Simulation summary

When SnSiS4 in C2, no. 5 is calculated with PBEsol+D3 (remark: doubtful: it relaxed to a cell whose proportions differ from the given one's by over 8%), the electron band mass is 0.70 mₑ.
We ran GFN1-xTB (tight binding) on NbMoS4 in P-3m1, no. 164 (ε_biax = +1.6% in the (0001) plane) (remark: doubtful: it relaxed to a cell whose proportions differ from the given one's by over 8%) and found that its volume per atom is 17.4 A^3/atom.
We ran PBE+U on Rb2MnV4O13 in I4mm and found that its E_f is -2.23 eV atom⁻¹.
When In2GaP3 in Imm2 is calculated with PET-MAD-S 1.6 (machine-learned potential), the E_f is -0.41 eV atom⁻¹.
We ran PBEsol on CoZn in P-6m2, no. 187 (ε_biax = +2.25% in the (0001) plane) and found that its volume per atom is 12.0 A^3/atom.
We ran SevenNet-l3i5 (machine-learned potential) on tetragonal BaTiO3 in P4mm (+0.8% uniaxial strain along [001]) and found that its energy relative to the unstrained structure is 0.159 meV per atom and its axial stress under uniaxial loading (tensile positive) is 0.462 GPa.
We ran LDA on Ga3AlO6 in R3, no. 146 (ε_biax = -1% in the (0001) plane) and found that its calculated band gap is 3.55 eV. Experimentally, Al0.5Ga1.5O3 (alloy, monoclinic beta, C2/m) has a band gap of 5.15 eV (film, XPS energy loss onset).
We ran PBEsol on InGa3N4 in Cm and found that its unit-cell parameter a is 12.06 angstrom, its cell parameter along the b axis is 3.266 angstrom, its cell length c is 5.678 angstrom, its ρ_calc is 6.377 g/cm^3, its average nearest-neighbour interatomic distance is 1.968 angstrom and its β (conventional cell) is 117.8 °.
We ran PBEsol on Ba2ZrPbO6 in I4/m and found that its unit-cell parameter a is 5.943 angstrom, its cell length c is 8.500 angstrom, its ρ_calc is 7.401 g/cm^3, its average nearest-neighbour interatomic distance is 2.229 angstrom, its smallest first-neighbour distance of oxygen is 2.079 angstrom and its maximum distance from O to its first-shell neighbors is 2.171 angstrom.
We ran PET-OMat-S (machine-learned potential) on ZrTlAlAs2 in P-4m2, no. 115 and found that its lowest optical-branch frequency at the BZ center (negative for an imaginary mode) is 38.76 cm-1.
We ran MACE-MPA-0 (machine-learned potential) on Ti3VCN3 in Amm2, no. 38 (remark: without LO-TO splitting) and found that its maximum zone-center phonon frequency (no LO-TO splitting) is 637 cm-1.
We ran PET-OMat-S (machine-learned potential) on CoPtMnNi in P4mm, no. 99 (remark: doubtful: it relaxed to a cell whose proportions differ from the given one's by over 8%; without LO-TO splitting) and found that its maximum zone-center phonon frequency (no LO-TO splitting) is 264 cm-1.
We ran SevenNet-l3i5 (machine-learned potential) on Rh in Fm-3m, no. 225 and found that its bulk modulus K is 269 GPa. As measured, it has a bulk modulus of 269 GPa.
When Pt2NCl in P-4m2, no. 115 (ε_biax = +0.8% in the (001) plane) is calculated with PBEsol, the volume per atom is 15.1 A^3/atom.
We ran PBEsol on YAH (YAlO3) and found that its harmonic mean of the directional hole effective masses is 1.156 mₑ.
We ran LDA on Ni2Al5 in I4/mmm, no. 139 (ε_[110] = +1.2%, uniaxial) (remark: doubtful) and found that its energy relative to the unstrained structure is 0.607 meV per atom.